DFT results

According to DFT-r2SCAN, Mn4GaGeC2 (space group P-6m2) has a ΔHf of -0.10 eV atom⁻¹.
According to DFT-r2SCAN, LaPdCuAs2 (space group I-4m2) has a ΔHf of -0.85 eV atom⁻¹.
According to r2SCAN+rVV10, monoclinic USnF6 (space group P2/c, No. 13) has a ΔHf of -3.43 eV atom⁻¹.
At the DFT-r2SCAN level, orthorhombic BaPd5Ge2 (space group Immm, No. 71) shows a ΔHf of -0.60 eV atom⁻¹.
According to DFT-r2SCAN, monoclinic Mg2RhGa3 (space group C2/c, No. 15) has a ΔHf of -0.35 eV atom⁻¹.
At the DFT-r2SCAN level, MgPt7Ge2Bi2 (space group I4/mmm) shows a ΔHf of -0.42 eV atom⁻¹.
According to DFT-r2SCAN, orthorhombic Sc2SnSe (space group Pmmn, No. 59) has a ΔHf of -1.22 eV atom⁻¹.
In the lab, LaZn2 (Imma) shows a formation enthalpy of -101 kJ/mol (give or take 0.061, at 298 K, by solution calorimetry in tin). According to DFT-r2SCAN, cubic LaZn2 (space group Fd-3m, No. 227) has a ΔHf of -0.35 eV atom⁻¹.
According to DFT-r2SCAN, tetragonal Y4Pd (space group I-42d, No. 122) has a ΔHf of -0.29 eV atom⁻¹.
According to DFT-r2SCAN, orthorhombic Ag2CuF4 (space group Cmmm, No. 65) has a ΔHf of -1.40 eV atom⁻¹.
At the r2SCAN+U level, tetragonal LaCuTa2O7Br (space group P4/mmm, No. 123) shows a ΔHf of -2.84 eV atom⁻¹.
According to r2SCAN+rVV10, monoclinic RbLiTlCl3 (space group P21/m, No. 11) has a ΔHf of -1.83 eV atom⁻¹.
According to r2SCAN+U+rVV10, trigonal Cs2LiVCl6 (space group P-3m1, No. 164) has a ΔHf of -2.02 eV atom⁻¹.
According to DFT-r2SCAN, monoclinic Li2TiV2S6 (space group C2/m, No. 12) has a ΔHf of -1.41 eV atom⁻¹.
According to r2SCAN+rVV10, monoclinic In5I6 (space group C2/m, No. 12) has a ΔHf of -0.46 eV atom⁻¹.
According to DFT-r2SCAN, monoclinic Ca3Ga2 (space group C2/c, No. 15) has a ΔHf of -0.45 eV atom⁻¹.
As measured, GdPd (Cmcm) has a formation enthalpy of -165 kJ/mol (by direct synthesis calorimetry). According to DFT-r2SCAN, orthorhombic GdPd (space group Cmcm, No. 63) has a ΔHf of -0.85 eV atom⁻¹.
At the DFT-r2SCAN level, Sc3HfPt4 (space group Pmmm) shows a ΔHf of -1.24 eV atom⁻¹.
According to DFT-r2SCAN, monoclinic La2Cu7Zn2Al (space group P2/m, No. 10) has a ΔHf of -0.26 eV atom⁻¹.
At the r2SCAN+rVV10 level, triclinic C10H12MnO4P (space group P-1, No. 2) shows a ΔHf of -0.37 eV atom⁻¹.
At the DFT-r2SCAN level, monoclinic Sr2B5O9(OH) (space group P21/c, No. 14) shows a ΔHf of -2.75 eV atom⁻¹.
According to DFT-r2SCAN, Mn13Fe3 (space group Amm2) has a ΔHf of 0.04 eV atom⁻¹.
According to DFT-r2SCAN, HfIrPt (space group Cmcm) has a ΔHf of -0.95 eV atom⁻¹.
At the r2SCAN+U+rVV10 level, trigonal RbScVBr6 (space group P-31c, No. 163) shows a ΔHf of -1.70 eV atom⁻¹.
At the DFT-r2SCAN level, rhombohedral Ba2NiPo3O12 (space group R-3m, No. 166) shows a ΔHf of -1.29 eV atom⁻¹.
According to r2SCAN+rVV10, monoclinic Sr2Zn2Sb3 (space group C2/m, No. 12) has a ΔHf of -0.77 eV atom⁻¹.
At the r2SCAN+U level, infinite-layer SrFeO2 (space group P4/mmm) shows a ΔHf of -2.31 eV atom⁻¹.
At the r2SCAN+rVV10 level, rhombohedral C8H24O12Si8 (space group R-3, No. 148) shows a ΔHf of -1.21 eV atom⁻¹.
According to DFT-r2SCAN, tetragonal URh6In (space group P4/mmm, No. 123) has a ΔHf of -0.50 eV atom⁻¹.
According to DFT-r2SCAN, HoTmO2(CN2) (space group P3m1) has a ΔHf of -2.46 eV atom⁻¹.
According to DFT-r2SCAN, tetragonal BaIrInGe (space group P4/nmm, No. 129) has a ΔHf of -0.59 eV atom⁻¹.
At the DFT-r2SCAN level, cubic perovskite AgZnF3 shows a ΔHf of -2.00 eV atom⁻¹.